DFT results

Al2PtPd in P4/mmm by GGA-PBEsol → N(E) within ~0.2 eV of E_F 0.332 states/eV per atom, avg. Fermi velocity v_F 9.278 10⁵ m/s, G_Hill 43.99 GPa, aggregate Young's modulus Y (VRH) 122.3 GPa, second-order elastic constant C11 201.6 GPa, second-order elastic constant C12 179.2 GPa
KHS in P21/m, +2.4% biaxial strain in the (001) plane by GGA-PBEsol → ΔE vs. the undeformed cell 2.867 meV per atom, direction-averaged in-plane stress σ_ip (positive for tension) 0.800 GPa
V2GaC in R3m by GGA-PBEsol → N(E) within ~0.2 eV of E_F 0.519 states/eV per atom, avg. Fermi velocity v_F 3.277 10⁵ m/s, G_Hill 136.8 GPa, aggregate Young's modulus Y (VRH) 331.5 GPa, second-order elastic constant C11 369.5 GPa, second-order elastic constant C12 83.52 GPa
NaInS2 in R-3m by PBEsol+D3(BJ) → mean atomic volume 19.8 Å^3/atom [experiment: volume 20.76 Å³/atom (diffraction)]
tetragonal NbCo2Ni in P4/mmm by MACE-MPA-0 (machine-learned potential) → E_form -0.20 eV/atom
Rh4NiIrAl6 in I4/mmm by HSE → E_form -1.20 eV/atom
tetragonal sodium selenoantimonate (Na3SbSe4) in I-42m by r²SCAN (remark: without LO-TO splitting) → highest phonon wavenumber at q = 0 (without LO–TO splitting) 251 1/cm
orthorhombic Ti3Au in Cmcm by GGA-PBEsol → E_form -0.28 eV/atom
Zr2TiAg3Zn3In3 in Cmm2 by GGA-PBEsol → density 8.494 g/cm³, average distance from each atom to its closest neighbor 2.775 angstrom, a-axis length 4.307 angstrom, b-axis lattice constant 12.97 angstrom, c lattice constant 7.663 angstrom, mean nearest-neighbour (NN) distance of titanium for a coordination number of 12 2.967 angstrom
Ca2CdZn3Te6 in P3m1 by LDA → E_form -0.69 eV/atom
tetragonal titanium orthosilicate (TiSiO4) in I4_1/a by HSE → calculated E_g^dir 4.300 eV
Ti2ZnN in P63/mmc, +2.4% uniaxial strain along [1-100] by HSE → calculated E_g 0.00 eV
monoclinic InGaV2O8 in C2/m by r²SCAN → average lattice thermal conductivity at 300 K 10.67 W/(m K), lattice thermal conductivity (κ_xx + κ_yy + κ_zz)/3 at 300 K with one isotope per element 10.70 W/(m K)
iridium (Ir), -0.8% [110] uniaxial strain by HISS → N(E) within ~0.2 eV of E_F 0.640 states/eV per atom, avg. Fermi velocity v_F 10.24 10⁵ m/s
CsRhS2 in R-3m by BLYP → calculated E_g^dir 1.278 eV
Sr3CaN2Br2 in R-3m by GGA-PBEsol → hole effective mass (harmonic mean over directions) 2.131 m₀, G_Hill 35.98 GPa, aggregate Young's modulus Y (VRH) 88.84 GPa, second-order elastic constant C11 102.1 GPa, second-order elastic constant C12 30.80 GPa
hexagonal Cd3SeC3 in P-6m2, with the lattice vectors of Ca3SeC3 by optB88-vdW → N(E) within ~0.2 eV of E_F 0.473 states/eV per atom
orthorhombic TaSi2C3 in Imm2 by PET-OMat-S (machine-learned potential) → lowest zone-center optical phonon frequency (negative if imaginary) 158.8 1/cm
tetragonal magnesium indium selenide (MgIn2Se4) in I-42m by WC (remark: without LO-TO splitting) → highest phonon wavenumber at q = 0 (without LO–TO splitting) 286 1/cm
cubic ScRhPdCd in F-43m by LDA → bulk modulus K 173 GPa
monoclinic LiYCl4 in C2/m, +1% [010] uniaxial strain by PET-OMat-S+D3(BJ) (machine-learned potential) → ΔE vs. the undeformed cell 0.372 meV per atom, axial stress under uniaxial loading (tensile positive) 0.491 GPa
tetragonal NbIr2Cu in P4/mmm by GGA-PBEsol → second-order elastic constant C13 228.8 GPa, second-order elastic constant C33 409.2 GPa, second-order elastic constant C44 143.1 GPa, ν_H 0.307, polycrystalline longitudinal sound velocity 5.320 km s⁻¹, S-wave velocity of the polycrystalline material 2.808 km s⁻¹
trigonal Mg2Pd in P-3m1 by r²SCAN → c-axis resistivity–mean free path product 10.11 10⁻¹⁶ Ω m²
Ag4SrPbO4 in C2 by GGA-PBEsol → S-wave velocity of the polycrystalline material 1.242 km s⁻¹, Debye temperature Θ_D from the average sound velocity 161.1 K
rhombohedral Ba2SrSc4O9 in R-3m by SCAN (remark: doubtful: it includes the strain energy of another functional's geometry) → mixing energy relative to Ba3Sc4O9 and Sr3Sc4O9 in the R-3m structure 13.21 meV per atom
monoclinic CaSnBr4 in C2/m by LDA → mean atomic volume 30.7 Å^3/atom
monoclinic zinc metavanadate (ZnV2O6) in C2, sheared by +1.8% between the [010] and [001] axes by N12-SX → calculated E_g^dir 4.146 eV [experiment: unstrained ZnV2O6 (C2/m): smallest direct gap 2.6 eV (powder, diffuse reflectance)]
monoclinic CdHg4SSeTe3 in Cm by Stillinger-Weber (force field) → S-wave velocity of the polycrystalline material 1.537 km s⁻¹, Debye temperature Θ_D from the average sound velocity 164.0 K
orthorhombic Ba2Ir2CuRhB4 in C222 by PET-OMat-S (machine-learned potential) (remark: without LO-TO splitting) → highest phonon wavenumber at q = 0 (without LO–TO splitting) 616 1/cm
orthorhombic Ag2FeSiS4 in Fmm2 by r²SCAN → E_form -0.50 eV/atom
rhombohedral Mg3Hg2O5 in R-3m by r²SCAN → effective mass of electrons 0.21 m₀
hexagonal WSnS4 in P-6m2 by r²SCAN+D3(BJ) → density 5.936 g/cm³, average distance from each atom to its closest neighbor 2.494 angstrom, a-axis length 3.366 angstrom, c lattice constant 12.28 angstrom, average Sn-site bond length (6 nearest neighbors) 2.535 angstrom